Simulation summary

Au5Sn (R32), at 20 GPa by HISS → minimum optical phonon frequency ω_min at the Γ point (imaginary modes negative) 54.39 cm^-1
cubic Ba4Te3O (Pm-3m) by r2SCAN+D3(BJ) → volume 39.3 Å³ per atom
orthorhombic Ga3AlP2Sb2 (Cmm2), +1.5% [001] uniaxial strain by rVV10+SOC → E_strain 1.224 meV atom⁻¹, σ (uniaxial, tension positive) 1.037 GPa
orthorhombic Nb3Al5 (Fmm2) by AM05 → E_f -0.17 eV per atom
MgHgSn2As3P (P1), +0.75% biaxial strain in the (001) plane by LAK → theoretical E_gap 0.56 eV
LaCN2F (P21/m) by DFT (LDA) → theoretical E_gap 2.89 eV
orthorhombic SrZn2 (Imma), constrained to the SrAl2 lattice by DFT-PBEsol → electron-phonon mass enhancement parameter λ 0.613, electronic MFP λe (T = 300 K) 3.966 nm
hexagonal MnGa2 (P6/mmm) by rSCAN (remark: doubtful: it includes the strain energy of another functional's geometry) → E_f -0.01 eV per atom
tetragonal CaMg2NSb (P4/mmm) by DFT-PBEsol → minimum optical phonon frequency ω_min at the Γ point (imaginary modes negative) 79.23 cm^-1, strong-absorption onset (α = 10 μm⁻¹) 1.162 eV, optical reflectivity at a wavelength of 589 nm 37.84 %, optical constant n at 589 nm 3.985, extinction coefficient κ (λ = 589 nm) 0.890, optical constant n at 193 nm 1.271
inverse Heusler Fe2CoSi (F-43m), (001) biaxial strain, ε = -0.75% by DFT (r2SCAN) → magnetic moment 1.31 μ_B/atom; vs expt.: unstrained Fe2CoSi (F-43m): saturation moment per atom = 1.3 μB (polycrystal, 1.8 K, SQUID magnetometry)
TaNi2Si2 (I4/mmm) by HSEsol → minimum optical phonon frequency ω_min at the Γ point (imaginary modes negative) 140.3 cm^-1
YZnGa (P63mc) by PET-OMAD-S (machine-learned potential) → second-order elastic constant C44 64.65 GPa, Poisson's ratio νH in the Hill approximation 0.208, polycrystalline longitudinal elastic wave velocity vl 4.829 km/s, transverse acoustic velocity vT in polycrystalline form 2.933 km/s, Debye temperature (elastic) 359.5 K
monoclinic Ga2SeTe2 (Cc) by r2SCAN+D3(BJ)-ATM → harmonic mean of the directional hole effective masses 0.440 m0
monoclinic Ca2SiF8 (C2/m) by DFT-PBEsol → total (electronic + ionic) dielectric constant 7.0
cubic Ta3Rh (Fm-3m) by DFT-PBEsol → N(E) within ~0.2 eV of EF 0.534 states/eV per atom, mean carrier speed at the Fermi energy 3.451 10⁵ m/s
tetragonal InGa2AlP4 (P-4m2), (001) biaxial strain, ε = +1% by DFT (r2SCAN) → E_strain 1.714 meV atom⁻¹, mean in-plane normal stress in the tension-positive convention 1.283 GPa
tetragonal HfZrCu (I4mm) by DFT (r2SCAN) → N(E) within ~0.2 eV of EF 0.506 states/eV per atom, mean carrier speed at the Fermi energy 3.864 10⁵ m/s, Drude plasma energy ħω_p averaged over directions 3.534 eV, unscreened plasma energy in the basal plane 3.791 eV, unscreened plasma frequency along c 2.953 eV, bulk resistivity × MFP, directional mean 18.07 10⁻¹⁶ Ω m²
trigonal MgZn5Te6 (P3m1), (10-10) biaxial strain, ε = +0.8% by DFT (r2SCAN) → volume 29.7 Å³ per atom
monoclinic Sc4GeO8 (C2/m) by MACE-MPA-0 (machine-learned potential) → volume 12.3 Å³ per atom
Zn4GaGe (Pmmm) by DFT (r2SCAN) → volume 15.8 Å³ per atom
tetragonal MgZnTe2 (P-4m2), (100) biaxial strain, ε = +1% by DFT (r2SCAN) → E_strain 1.535 meV atom⁻¹, mean in-plane normal stress in the tension-positive convention 0.813 GPa
zincblende GaSb, (001) biaxial strain, ε = +2% by M06-SX → theoretical E_gap 0.71 eV; vs expt.: unstrained GaSb (F-43m): band gap = 0.8 eV (80 K, optical absorption edge)
Ta4Mo3 (I4/mmm) by DFT (LDA) → theoretical E_gap 0.00 eV
tetragonal MgCoNi2C (P4/mmm) by DFT-PBEsol (remark: without LO-TO splitting) → highest Γ-point phonon frequency 666 cm^-1